Crystal, Space group, System, Functional, Remark, Result, observed
Cd2HgS3, P3m1, -, PBEsol, -, theoretical largest gap near EF 0.281 eV; theoretical occupied-unoccupied gap 0.281 eV, -
YAlO3 (yttrium monoaluminate), Imma, "neutral V_O (5-fold site), 40-atom cell, from the pure elements", r2SCAN, -, energy of formation 7.03 eV, -
AgPb3, Fm-3m, -, rSCAN, doubtful: the cell and its end members may not have kept one structure, "mixing enthalpy (reference states: Pb and Ag, both in space group Im-3m) 129.8 meV/atom", -
ScInGaN3, P2_1/m, -, PET-OMAD-S (machine-learned potential), -, minimum optical phonon frequency ω_min at the Γ point (imaginary modes negative) 109.3 cm⁻¹, -
MoFeAl6, C2/m, -, LDA, -, N(E) within ~0.2 eV of EF 0.548 states/eV per atom, -
zinc blende cadmium monosulfide (110), F-43m, 6.2 Å film, PW91, -, ionisation energy 5.90 eV, "CdS (phase not stated): ionisation energy = 6.7 eV (single crystal, (110) face, 1x1 surface)"
TlVO3, Pbcm, "(010) surface, 11.0 Å film", PET-OMAD-S (machine-learned potential), -, surface energy 0.22 J/m^2, -
CuNiSeTe, R3m, -, PBEsol, -, average volume per atom 17.1 Å^3/atom, -
NbMo2 (10-10), P-3m1, 7.7 Å film, PBEsol, -, N(E) within ~0.2 eV of EF 0.818 states/eV per atom, -
Sn3Ge6Se2S4Te3, Cm, -, HSE06, -, theoretical VBM–CBM gap 0.66 eV, -
K2AuP, Cmcm, -, PBEsol, -, average volume per atom 27.3 Å^3/atom, volume = 27.90 Å³/atom (diffraction)
chalcopyrite copper indium selenide, I-42d, -, PBE, -, average volume per atom 25.4 Å^3/atom, volume = 24.29 Å³/atom (diffraction)
Bi2Sb2Se3Te3, Cm, "(010) surface, 4.2 Å film", PBEsol, doubtful: it includes the strain energy of another functional's geometry, surface energy 0.34 J/m^2, -
TiW7, P2/m, "neutral Ti_W (site 2 of 4), 32-atom cell", r2SCAN, -, N(E) within ~0.4 eV of EF 0.509 states/eV per atom, -
TaMoCo6, P-6m2, "neutral Co vacancy (site 2 of 2), 24-atom cell, from the pure elements", PBEsol, -, energy of formation 2.23 eV, -
β-nickel diarsenide (001), -, 5.4 Å film, r2SCAN, -, electron work function 5.01 eV, -
Ge5Si7, P1, "Ga_Ge (site 5 of 5), 1 in 10", PBEsol, doubtful: it includes the strain energy of another functional's geometry, substitution energy 0.50 eV, -
Al3P2As (11-20), P3m1, 7.9 Å film, AM05, doubtful: it includes the strain energy of another functional's geometry, surface energy 0.87 J/m^2, -
Rh (elemental rhodium), -, "thin (311)-oriented layer, about 11 Å thick", PBEsol, -, a-axis length 2.673 Å; lattice constant b 8.866 Å; nearest-neighbor distance averaged over all atoms 2.613 Å; vertical height h between the lowest and highest atoms 9.970 Å, -
AlVSe4, P2/m, "sheet, 2 layers", PBE+D3(BJ), -, magnetic moment per atom 0.03 μ_B/atom, -
wurtzite zinc monosulfide (10-10), P6_3mc, 9.8 Å film, HSE06@PBE, -, theoretical minimum vertical band gap 3.508 eV, "bulk ZnS (2H, P63mc): band gap = 3.91 eV (2 K, gap at Gamma)"
In3Ga4P7, P1, "Pb_In (site 2 of 3), 1 in 6", PBE, doubtful: it includes the strain energy of another functional's geometry, substitution energy 1.53 eV, -
In5AlP4As2, Cm, "N_P (site 2 of 3), 1 in 12", r2SCAN, -, substitution energy 1.10 eV, -
ordered In0.8Ga0.2As (100), Imm2, 8.6 Å film, SCAN, -, electron affinity (EA) 4.09 eV, -